{"formula": "CuPdV2", "sg": "P4/mmm", "xc": "DFT-PBEsol", "resistivity ρ at 300 K [uOhm cm]": 23.7}
{"formula": "Pb5S4Te", "sg": "R-3m", "case": "biaxial ε∥ = -1%, (11-20) plane", "xc": "DFT-HSE06", "computed smallest direct gap [eV]": 0.838, "strain energy [meV per atom]": 1.804, "mean biaxial stress (tension positive) [GPa]": -1.046}
{"formula": "manganese aluminum boride MAB phase", "xc": "DFT-PBEsol", "net spin moment [μB/atom]": 0.13}
{"formula": "ZnCdSSe", "sg": "Cm", "case": "+0.5% biaxial strain in the (001) plane", "xc": "PET-MAD-S 1.6 (machine-learned potential)", "cell volume per atom [Å³ per atom]": 24.1}
{"formula": "Al3Ir5", "sg": "Cmmm", "xc": "DFT-HSE06", "cell volume per atom [Å³ per atom]": 13.7}
{"formula": "Al3GaHf2", "sg": "R-3m", "xc": "DFT-HSE06", "remark": "doubtful: it includes the strain energy of another functional's geometry", "formation enthalpy [eV atom⁻¹]": -0.49}
{"formula": "AlN2Sc", "sg": "P-4m2", "case": "+2% biaxial strain parallel to (110), zero out-of-plane strain", "xc": "DFT-r2SCAN", "⟨dNN⟩ [Å]": 1.997, "min. Sc–1NN distance [Å]": 2.109, "maximum first-shell Sc–neighbour separation r_max [Å]": 2.109}
{"formula": "C4Hf3V", "sg": "Pm-3m", "xc": "DFT (LDA)", "DOS near EF (about ±0.2 eV) [states/eV per atom]": 0.315}
{"formula": "B2Li2SSeTe2", "sg": "C2", "xc": "revTPSS", "remark": "doubtful: it includes the strain energy of another functional's geometry", "formation enthalpy [eV atom⁻¹]": -0.44}
{"formula": "manganese telluride", "sg": "Cmc2_1", "case": "+0.8% uniaxial strain parallel to [100]", "experiment": "unstrained MnTe (P63/mmc): ordered moment 4.35 μB (single crystal, for Mn, single-crystal neutron diffraction at 90 K)", "xc": "optB88-vdW+U", "maximum spin magnetic moment on a single atom [μB]": 4.535, "strain energy [meV per atom]": 0.171, "σ (uniaxial, tension positive) [GPa]": 0.238}
{"formula": "Cu2NbTa2W", "sg": "Cmmm", "xc": "rev-vdW-DF2", "DOS near EF (about ±0.2 eV) [states/eV per atom]": 0.626}
{"formula": "HfMoGe2", "sg": "Imm2", "xc": "DFT-PBEsol", "minimum optical phonon frequency ω_min at the Γ point (imaginary modes negative) [cm-1]": 95.66}
{"formula": "CaAu4P2", "sg": "R-3m", "xc": "DFT-PBEsol", "DOS near EF (about ±0.2 eV) [states/eV per atom]": 0.206, "polycrystalline shear modulus in the Voigt-Reuss-Hill approximation [GPa]": 16.06, "VRH-averaged elastic modulus E [GPa]": 45.51, "elastic modulus C11 [GPa]": 141.9, "elastic modulus C12 [GPa]": 119.1, "elastic modulus C13 [GPa]": 61.18}
{"formula": "CaGaNSi", "sg": "P4/nmm", "xc": "TPSS", "DOS near EF (about ±0.2 eV) [states/eV per atom]": 0.181}
{"formula": "Sr2CaAl", "sg": "P4mm", "xc": "OFR2", "DOS near EF (about ±0.2 eV) [states/eV per atom]": 0.930, "mean magnitude of the group velocity on the Fermi surface [10⁵ m/s]": 3.651}
{"formula": "Br2I2OTe", "sg": "C2/m", "case": "at the lattice parameters of WOBr2I2", "xc": "DFT-HSE06", "DOS near EF (about ±0.2 eV) [states/eV per atom]": 0.474}
{"formula": "Hf3O2TiZr2", "sg": "Imm2", "xc": "DFT-PBEsol", "speed of sound (longitudinal, polycrystalline) [km s⁻¹]": 5.052, "isotropic aggregate VS [km s⁻¹]": 2.860, "θD from the mean sound velocity [K]": 373.4}
{"formula": "BGaP2", "sg": "R3m", "case": "biaxial ε∥ = +1.5%, (10-10) plane", "xc": "DFT-r2SCAN", "unit cell dimension c [Å]": 17.88, "volumetric mass density [g/cc]": 3.654, "⟨dNN⟩ [Å]": 2.085, "min. Ga–1NN distance [Å]": 2.262, "maximum first-shell Ga–neighbour separation r_max [Å]": 2.372, "lattice strain Δd/d0 of the (10-10) planes [%]": -0.670}
{"formula": "barium peroxide", "sg": "Fm-3m", "xc": "DFT-HSE06", "remark": "doubtful: it includes the strain energy of another functional's geometry", "ΔE relative to I4/mmm [meV per atom]": 1442}
{"formula": "MoS3TeW", "sg": "P3m1", "case": "at the lattice parameters of WVS3Te", "xc": "r2SCAN+D3(BJ)", "⟨dNN⟩ [Å]": 2.465, "average Mo-site bond length (6 nearest neighbors) [Å]": 2.425}
{"formula": "Al2NP", "sg": "R3m", "xc": "PET-OMat-S (machine-learned potential)", "bulk elastic modulus [GPa]": 110}
{"formula": "HfSn2", "sg": "Cmcm", "case": "biaxial ε∥ = -2.25%, (001) plane", "xc": "AM05", "DOS near EF (about ±0.2 eV) [states/eV per atom]": 0.375, "strain energy [meV per atom]": 9.844, "mean biaxial stress (tension positive) [GPa]": -3.240}
{"formula": "BaRbSb", "sg": "P4/nmm", "xc": "DFT-HSE06", "computed smallest direct gap [eV]": 1.586}
{"formula": "AsBa4FSe2", "sg": "P2/m", "xc": "DFT (LDA)", "remark": "doubtful: it includes the strain energy of another functional's geometry", "formation enthalpy [eV atom⁻¹]": -2.00}